Calculated properties

trigonal hafnium molybdenum oxide HfMo2O8 (P-3m1, trigonal); vdW-DF2 (remark: without LO-TO splitting); highest Γ-point phonon frequency: 955 cm-1
hexagonal titanium bismuth sulfide TiBiS2 (P-6m2, hexagonal); hybrid DFT (HSE06); min. optical phonon freq. at Γ (imag. as negative): 46.49 cm-1
orthorhombic HfZn5 intermetallic (Cmmm, orthorhombic); DFT (r2SCAN); min. optical phonon freq. at Γ (imag. as negative): 91.68 cm-1
tetragonal FePt2Ni intermetallic (P4/mmm, tetragonal), -0.5% equibiaxial strain in (001); PET-OMat-S (machine-learned potential); min. optical phonon freq. at Γ (imag. as negative): 95.56 cm-1
Ga2BAlN3Sb (Pm), on the lattice of Ga2BAlN3As; DFT (PBEsol) (remark: without LO-TO splitting); highest Γ-point phonon frequency: 969 cm-1
K2ScInO4 (P2/m); TASK; computed lowest direct band-gap energy E_dir: 5.013 eV
InGa3Te2Se2 (R3m), +1% biaxial strain in the (0001) plane, other dimensions held; r2SCAN+D3(BJ) (remark: without LO-TO splitting); highest Γ-point phonon frequency: 286 cm-1
rhombohedral cadmium lead tin sulfide Cd2Pb2SnS5 (R3m, rhombohedral); PET-OMat-S+D3(BJ) (machine-learned potential); bulk modulus K: 63 GPa
tetragonal Ti2FeCoAl8 intermetallic (I4/mmm, tetragonal); DFT (r2SCAN); computed electronic band gap: 0.00 eV
orthorhombic molybdenum manganese iridium silicide MoMnIrSi (Imm2, orthorhombic); SOGGA; V/N: 13.0 A^3/atom
monoclinic Rh2Co3Ni intermetallic (C2/m, monoclinic), +1% uniaxial strain parallel to [001]; hybrid DFT (HSE06); magnetic moment per atom: 1.55 Bohr magnetons per atom
FeSi-type RuSi, -1% uniaxial strain parallel to [110]; DFT (PBEsol); min. optical phonon freq. at Γ (imag. as negative): 164.0 cm-1
orthorhombic InGa3P3As (Amm2, orthorhombic), +0.5% uniaxial strain parallel to [001]; hybrid DFT (HSE06); lattice constant a: 3.970 Å; cell length b: 7.951 Å; lattice parameter c: 11.33 Å; crystallographic density D_x: 4.569 g/cm^3; ⟨d_NN⟩: 2.398 Å; shortest center-to-vertex distance in the As coordination polyhedron: 2.471 Å
tetragonal Fr5CuO2Te (P4/mmm, tetragonal), -2% equibiaxial strain in (110); hybrid DFT (HSE06) (remark: without LO-TO splitting); highest Γ-point phonon frequency: 611 cm-1
rhombohedral SnB2TiO6 (R-3, rhombohedral); SOGGA; min. optical phonon freq. at Γ (imag. as negative): 26.14 cm-1
orthorhombic tantalum niobium antimonide TaNb2Sb3 (Imm2, orthorhombic), under 6 GPa pressure; DFT (r2SCAN); lattice constant a: 3.685 Å; cell length b: 3.687 Å; lattice parameter c: 36.00 Å; crystallographic density D_x: 9.944 g/cm^3; ⟨d_NN⟩: 2.758 Å; shortest center-to-vertex distance in the Sb coordination polyhedron: 2.753 Å
tetragonal Ti2Rh intermetallic (I4/mmm, tetragonal); DFT (r2SCAN); computed electronic band gap: 0.00 eV; vs observed: Ti2Rh (phase not stated): band gap = 0 eV (a metal, no gap)
Ag3Cd2BiO6 (C2/m); MACE-MPA-0 (machine-learned potential) (remark: without LO-TO splitting); highest Γ-point phonon frequency: 521 cm-1
Ba2N2H (C2/c), +2% biaxial strain in the (001) plane; r2SCAN+SOC; electronic density of states near the Fermi level (within about 0.2 eV): 0.366 states/eV per atom; elastic strain energy: 1.873 meV per atom; mean biaxial stress (tension positive): 0.747 GPa
trigonal CoAg3C6P6 (P-31m, trigonal); MGGAC (remark: doubtful); CBM effective mass: 3.70 m0
LaPtGe2Sn (I4mm); hybrid DFT (HSE06); computed electronic band gap: 0.00 eV
rhombohedral Mn5S2Te3 (R3m, rhombohedral), in the unit cell of Zn5S2Te3; hybrid DFT (HSE06); magnetic moment per atom: 2.50 Bohr magnetons per atom
beta-Sn (I41/amd), -1.2% uniaxial strain along [100]; hybrid DFT (HSE06); V/N: 27.2 A^3/atom; vs observed: unstrained Sn (I41/amd): volume = 27.05 Å³/atom (diffraction)
hexagonal CuCNSe (P63mc, hexagonal); r2SCAN+D3(BJ); V/N: 19.1 A^3/atom
thortveitite-type Mg2P2O7; HISS (remark: without LO-TO splitting); highest Γ-point phonon frequency: 1196 cm-1
monoclinic rubidium sodium zinc sulfide RbNaZnS2 (C2/c, monoclinic); DFT (PBEsol) (remark: without LO-TO splitting); highest Γ-point phonon frequency: 326 cm-1
hexagonal cadmium manganese sulfide Cd2MnS3 (P63mc, hexagonal); hybrid DFT (HSE06) (remark: not the ground state); V/N: 24.6 A^3/atom
monoclinic indium gallium aluminum arsenide In2GaAlAs4 (Cm, monoclinic); B1WC; computed electronic band gap: 0.88 eV
tetragonal PoGa2S4 (I4/m, tetragonal), +3.6% equibiaxial strain in (001); r2SCAN+rVV10; elastic strain energy: 8.173 meV per atom; mean biaxial stress (tension positive): 1.393 GPa
rhombohedral In4GaAs2Sb3 (R3m, rhombohedral); HISS; computed electronic band gap: 0.25 eV
cubic cobalt platinum silicide Co3PtSi8 (Pm-3m, cubic); hybrid DFT (HSE06); electronic density of states near the Fermi level (within about 0.4 eV): 0.238 states/eV per atom; isotropic shear modulus μ (Hill approximation): 45.04 GPa; E_Hill: 125.6 GPa; ω_max(Γ) of the simulation cell: 464.9 cm-1; polycrystalline Poisson's ratio ν (Hill average): 0.395; aggregate compressional wave velocity V_P: 6.422 km/s
As4Se3 (R-3m), at 6 GPa; MACE-MPA-0+D3(BJ) (machine-learned potential); V/N: 20.3 A^3/atom